Computed values

## ordered K₂Sn₀.₅Ge₀.₅SeTe [Pm]
r2SCAN results
mean atomic volume: 37.8 Å³/atom

## Ag₃Pt [Pm3̄m]
PET-OMAD-S (machine-learned potential) results
mean atomic volume: 16.1 Å³/atom

## ordered In₀.₆Ga₀.₄P₀.₂As₀.₈ [Imm2]
r2SCAN+SOC results
mean atomic volume: 25.5 Å³/atom

## Ag₂I₄Sr [C2/m]
MS1 results
mean atomic volume: 41.5 Å³/atom

## Pt₃Zn [I4/mmm]
r2SCAN results
mean atomic volume: 14.9 Å³/atom
expt.: Pt3Zn (Pm-3m): volume = 14.75 Å³/atom (diffraction)

## CaSe₃Sn [Pnma]
PBEsol results
mean atomic volume: 25.3 Å³/atom

## AgAuBa₂P₂ [P6̄m2]
PET-OMat-S (machine-learned potential) results
mean atomic volume: 26.5 Å³/atom

## germanium(II) sulfide [P2₁3]
PET-MAD-S 1.6 (machine-learned potential) results
mean atomic volume: 23.1 Å³/atom
expt.: GeS (Pnma): volume = 20.48 Å³/atom (diffraction)

## ordered Cd₀.₈Zn₀.₂S₀.₈Se₀.₂ [R3m], ε_biax = +3.6% in the (0001) plane
rev-vdW-DF2 results
mean atomic volume: 26.5 Å³/atom

## carborundum [C2/m]
GFN1-xTB (tight binding) results
mean atomic volume: 11.6 Å³/atom
expt.: SiC (R3m): volume = 10.33 Å³/atom (diffraction)

## CdHg₂STe₂ [Cm]
r2SCAN results
mean atomic volume: 32.0 Å³/atom

## AgGdO₂ [R3̄m]
HSE12s results
mean atomic volume: 17.2 Å³/atom

## Cd4SSe3 [Pmn21], at 6 GPa
r2SCAN results
mean atomic volume: 25.5 Å³/atom

## Al₂Rh₂Y [Fmmm]
r2SCAN results
mean atomic volume: 17.8 Å³/atom

## AlB₃GaN₅ [R3m], at 20 GPa
BLYP+D3 results
mean atomic volume: 7.6 Å³/atom

## BCu₂InTe₄ [I4̄]
PBEsol results
mean atomic volume: 25.2 Å³/atom